* monoclinic CdAl2SnN4 (space group #7): r2SCAN+rVV10 crystal density 5.61 g/cm³, signed distance to the hull of all other phases (positive above) 56 meV/atom, E_coh per atom 4.73 eV/atom
* NiPb (space group P4/nmm), (001) surface: RPBE hydrogen adsorption energy calculated with the RPBE functional -0.10 eV
* rhombohedral Fe6CoGe (space group #166): r2SCAN maximum local magnetic moment 2.93 Bohr magnetons, magnetisation μ_0M 2.18 T, absolute DOS spin polarization at E_F 37 %, energy gain of the FM state over the most stable alternative spin configuration 47 meV per magnetic atom
* orthorhombic LiGdSi2N4 (space group #29): r2SCAN formation energy from the elements -1.40 eV/atom
* Ni2Ga2Ge (space group P63/mmc): r2SCAN crystal density 7.57 g/cm³, signed distance to the hull of all other phases (positive above) 119 meV/atom, E_coh per atom 4.00 eV/atom, total DOS at the Fermi energy 0.30 per eV per atom
* rhombohedral ordered Cs0.25Rb0.75LuO2(01-12) surface (space group #166): r2SCAN surface formation energy 0.53 J/m2
* Ni11RuP4 (space group P1), no spin: r2SCAN average volume per atom 10.9 Å3/atom
* YAG (YAG) (space group #230): HSE06 calculated direct band gap 6.25 eV [experiment: band gap 8.0 eV]